Task: estimate the r2SCAN result for a (110) slab of CrIr4 (parent-cubic {210} orientation, thickness of about 8 Å, with replacement of the outermost iridium by gold).
Answer: magnetic moment 0.5 μB per atom

Task: estimate the MS-B86bl result for DyAgSb2 (space group P4/nmm).
Answer: magnetic moment 1.2 μB per atom
Experimentally, it has a saturation moment per atom of 2.525 μB (in a saturating field, in the basal plane, 2 K, magnetisation).

Q: What does LDA give for the (001) face of NTaV2 (space group C2/m) (11.3 Å thick)?
A: The magnetic moment is 0.1 μB per atom.

Task: estimate the r2SCAN result for the (001) face of Br4Cl2ReTl2 (space group C2/m) (5.9 Å thick) (remark: not the ground state).
Answer: magnetic moment 0.3 μB per atom

Q: What does PBEsol give for the (110) face of AlAu3Mn2 (space group P4mm) (4.8 Å thick)?
A: The magnetic moment is 1.4 μB per atom.

Q: What does PBEsol give for the (001) surface of SrCoGe2O6 (space group C2/c) (7.9 Å film)?
A: The magnetic moment is 0.3 μB per atom.

Q: What does HISS give for the (100) face of EuKO3Pd (space group C2/m) (6.3 Å thick)?
A: The magnetic moment is 1.0 μB per atom.

Q: What does AM05 give for Co5Cu2 (space group Immm)?
A: The magnetic moment is 1.1 μB per atom.

Q: What does HSE06 give for BaCo4La2O10Sr (space group I4/mmm) (remark: doubtful: the run may have ended in a false, metastable or unconverged electronic or spin state)?
A: The magnetic moment is 0.6 μB per atom.

Task: estimate the r2SCAN result for CrLiNaSe4Ti (space group P2/m).
Answer: magnetic moment 0.5 μB per atom

Task: estimate the PBEsol+U+SOC result for Mg2NdSi2 (space group P4/mmm).
Answer: magnetic moment 0.6 μB per atom

Q: What does HSE06 give for the (100) surface of Sc2Mn2Ga2C (space group C2/m) (13.0 Å film)?
A: The magnetic moment is 1.1 μB per atom.

Task: estimate the HSE06 result for a (100) film of YHfSb (about 8 Å thick (on the ordered crystal's own axes), with Gd for the outermost Y).
Answer: magnetic moment 1.4 μB per atom

Task: estimate the r²SCAN+rVV10 result for MnPdPt3Zn3 (space group Pmmm).
Answer: magnetic moment 0.6 μB per atom

Task: estimate the MS-B86bl result for Se6VZr2 (space group R-3).
Answer: magnetic moment 0.1 μB per atom

Task: estimate the PBEsol result for the (11-20) face of F6GaInMn (space group P312) (10.9 Å thick).
Answer: magnetic moment 0.6 μB per atom

Task: estimate the PBEsol+SOC result for Mn5FeCo4 (space group P4/mmm).
Answer: magnetic moment 1.9 μB per atom

Task: estimate the N12-SX result for a (110) slab of K2NiO2 (roughly 11 Å in thickness, outermost Ni sites occupied by Co).
Answer: magnetic moment 0.5 μB per atom

Task: estimate the r²SCAN+D3(BJ)-ATM result for HfSe6VZr (space group R3).
Answer: magnetic moment 0.1 μB per atom

Task: estimate the HSE06 result for the (0001) face of rhombohedral EuFO (12.8 Å thick).
Answer: magnetic moment 2.0 μB per atom

Task: estimate the PBEsol result for a (110) slab of AlCuMnPt (roughly 11 Å in thickness, outermost Al sites occupied by Cd).
Answer: magnetic moment 1.0 μB per atom

Task: estimate the LDA result for Co2Fe2MnPt (space group P2/m).
Answer: magnetic moment 2.2 μB per atom

Q: What does HSE06 give for CoFe10Ni (space group P-1)?
A: The magnetic moment is 2.6 μB per atom.

Q: What does PBEsol give for FePtTe4 (space group P2/m)?
A: The magnetic moment is 0.1 μB per atom.